DFT-PBEsol gives Heusler LuCu2In in Fm-3m (remark: without LO-TO splitting) a highest-frequency Γ mode without LO–TO splitting of 174 cm⁻¹.
MACE-MPA-0 (machine-learned potential) gives CsAuSe in Cmcm (+0.75% biaxial strain in the (001) plane) (remark: without LO-TO splitting) a highest-frequency Γ mode without LO–TO splitting of 223 cm⁻¹.
MACE-MPA-0 (machine-learned potential) gives InAlO3 in R32 (remark: without LO-TO splitting) a highest-frequency Γ mode without LO–TO splitting of 655 cm⁻¹.
DFT-PBEsol gives NaTl-type LiGa (remark: without LO-TO splitting) a highest-frequency Γ mode without LO–TO splitting of 368 cm⁻¹.
DFT-PBE predicts that Mg2AsBr in R3m (at 6 GPa) (remark: without LO-TO splitting) has a highest-frequency Γ mode without LO–TO splitting of 367 cm⁻¹.
PW91 predicts that CuPt-ordered In2PAs in R3m (-1.5% biaxial strain in the (0001) plane) (remark: without LO-TO splitting) has a highest-frequency Γ mode without LO–TO splitting of 297 cm⁻¹.
Experiment gives Si (P63/mmc) a highest zone-centre phonon of 516 cm⁻¹ (4-layer polytype, powder, Raman at room temperature). DFT (LDA) predicts that 2H-silicon (remark: without LO-TO splitting) has a highest-frequency Γ mode without LO–TO splitting of 515 cm⁻¹.
GFN1-xTB (tight binding) predicts that SnGe7Si2 in R3m (remark: without LO-TO splitting) has a highest-frequency Γ mode without LO–TO splitting of 315 cm⁻¹.